{"formula": "cubic Pb₃CdCs₄Br₁₂", "sg": "No. 229", "xc": "LDA", "calculated band gap [eV]": 1.39}
{"formula": "YBi2O4Cl", "sg": "P4/mmm", "xc": "PBE+U", "calculated band gap [eV]": 1.43, "lab value": "optical gap = 2.5 eV (from a Tauc plot that assumes an indirect gap, at an unstated temperature, by diffuse reflectance, on a powder)"}
{"formula": "trigonal AlScCu₂O₄", "sg": "No. 164", "xc": "GW (G₀W₀@PBE)", "calculated band gap [eV]": 2.99}
{"formula": "SnSi11", "sg": "Pmm2", "case": "on the lattice of GeSi11", "xc": "LDA", "remark": "doubtful: the gap is so narrow that the bands may be crossed or inverted", "calculated band gap [eV]": 0.13}
{"formula": "Ga2AlPAs2", "sg": "Imm2", "xc": "HSE06@PBE", "calculated band gap [eV]": 1.83}
{"formula": "monoclinic ordered Ga₀.₆₂₅Al₀.₃₇₅N", "sg": "No. 8", "case": "-1.2% biaxial strain in the (001) plane", "xc": "HSE06@PBE", "calculated band gap [eV]": 3.91}
{"formula": "orthorhombic Zr₂SnSrO₆", "sg": "No. 25", "xc": "HSE06@PBE", "calculated band gap [eV]": 4.21}
{"formula": "rhombohedral ordered Sn₀.₂Ge₀.₆Si₀.₂", "sg": "No. 160", "xc": "LDA", "calculated band gap [eV]": 0.00}